According to GFN1-xTB (tight binding), GeSi5C6 [Cm] has a volume per atom of 11 Å^3/atom.
Measurements on LuTaO4 (P2/c) find a volume of 11.92 Å³/atom (diffraction). According to PBE, lutetium orthotantalate (LuTaO4) [Cmmm] has a volume per atom of 13 Å^3/atom.
When GeO2 (P3221) is measured, the volume is 13.53 Å³/atom (diffraction). According to PET-OMat-S (machine-learned potential), alpha-quartz germanium oxide has a volume per atom of 14 Å^3/atom.
At the PBEsol level, HgZn2S3 (mercury zinc sulfide) [P3m1] ((0001) in-plane biaxial strain of +0.5%) shows a volume per atom of 21 Å^3/atom.
According to PBE, Gd2EuO3 [Imm2] (+1.5% uniaxial strain along [100]) has a volume per atom of 20 Å^3/atom.
At the GFN1-xTB (tight binding) level, AlB3N3P [P3m1] shows a volume per atom of 9 Å^3/atom.
According to PBE, ordered Sn0.125Si0.375Ge0.5 [P3m1] has a volume per atom of 24 Å^3/atom.
In experiments on ScSe (Fm-3m), the volume is 20.09 Å³/atom (diffraction). At the WC level, rock-salt scandium monoselenide shows a volume per atom of 20 Å^3/atom.
According to PET-OMAD-S (machine-learned potential), ReIrCu2P6 (rhenium iridium copper phosphide) [R-3] (pressurized to 4 GPa) has a volume per atom of 15 Å^3/atom.
When ZrAg (P4/nmm) is measured, the volume is 19.85 Å³/atom (diffraction). At the r²SCAN level, the Zr-Ag compound ZrAg [Pm-3m] shows a volume per atom of 20 Å^3/atom.
At the r²SCAN level, half-Heusler HfNiSi shows a volume per atom of 16 Å^3/atom.
At the PET-MAD-S 1.6 (machine-learned potential) level, ordered PbS0.5Se0.5 [Fd-3m] shows a volume per atom of 28 Å^3/atom.
At the PET-OMat-S (machine-learned potential) level, TiPdSi2 [Pmc21] (+1.5% biaxial strain in the (001) plane) shows a volume per atom of 15 Å^3/atom.
At the PBE level, ordered Ba0.5Sr0.5ZrO3 [Cmmm] shows a volume per atom of 15 Å^3/atom.
According to PET-OMat-S (machine-learned potential), Sr2ZrMnO6 (strontium zirconium manganese oxide) [P4/mmm] (remark: not the ground state) has a volume per atom of 13 Å^3/atom.
At the SevenNet-0 (machine-learned potential) level, ordered ScIn0.5Al0.5O3 [R3] shows a volume per atom of 11 Å^3/atom.
At the PET-MAD-S 1.6 (machine-learned potential) level, GaAlAsP [Pm] (-4.5% uniaxial strain along [010]) shows a volume per atom of 21 Å^3/atom.
According to PET-OMat-S+D3(BJ) (machine-learned potential), ordered GaTe0.25Se0.375S0.375 [P3m1] has a volume per atom of 25 Å^3/atom.
At the r²SCAN level, ZrTiO4 [P-4m2] shows a volume per atom of 11 Å^3/atom.
At the LDA level, TiGeO4 [F-43m] shows a volume per atom of 22 Å^3/atom.
At the r²SCAN+rVV10 level, GaBN2 [P-62m] shows a volume per atom of 11 Å^3/atom.
As measured, TaPbSe2 (P-6m2) at ambient pressure has a volume of 23.96 Å³/atom (diffraction). At the PBE level, TaPbSe2 (tantalum lead selenide) [P-6m2] (pressurized to 3 GPa) shows a volume per atom of 24 Å^3/atom.
Measurements on unstrained Lu3Mn3Ga2Si (P-62m) find a volume of 18.78 Å³/atom (diffraction). At the PBEsol level, Lu3Mn3Ga2Si (lutetium manganese gallium silicide) [P-6] ((0001) in-plane biaxial strain of -1%) shows a volume per atom of 17 Å^3/atom.
According to PET-OMat-S (machine-learned potential), ordered Ta0.8Nb0.2N [P-6m2] has a volume per atom of 11 Å^3/atom.
According to GFN1-xTB (tight binding), Sn3Ge3Si4 [Imm2] (+0.75% biaxial strain in the (001) plane) has a volume per atom of 26 Å^3/atom.
According to PET-MAD-S 1.6 (machine-learned potential), AlBN2 [P3m1] has a volume per atom of 8 Å^3/atom.
At the PBE+U level, the Li-Gd-In compound Li2GdIn4 [Pnma] shows a volume per atom of 23 Å^3/atom.
At the rev-vdW-DF2 level, CuBiNCl [R3m] shows a volume per atom of 18 Å^3/atom.
When FePt (P4/mmm) is measured, the volume is 13.80 Å³/atom (diffraction). According to EAM (force field), iron platinum (FePt) [Pm-3m] (remark: not the ground state) has a volume per atom of 12 Å^3/atom.
At the PBE level, Ir2PtNiSi4 (iridium platinum nickel silicide) [Pm] shows a volume per atom of 14 Å^3/atom.
According to SevenNet-0 (machine-learned potential), Li4YTaO6 (lithium yttrium tantalum oxide) [C2] (+1.6% axial strain in the [100] direction) has a volume per atom of 11 Å^3/atom.
According to LDA, ordered InP0.4As0.6 [Imm2] has a volume per atom of 27 Å^3/atom.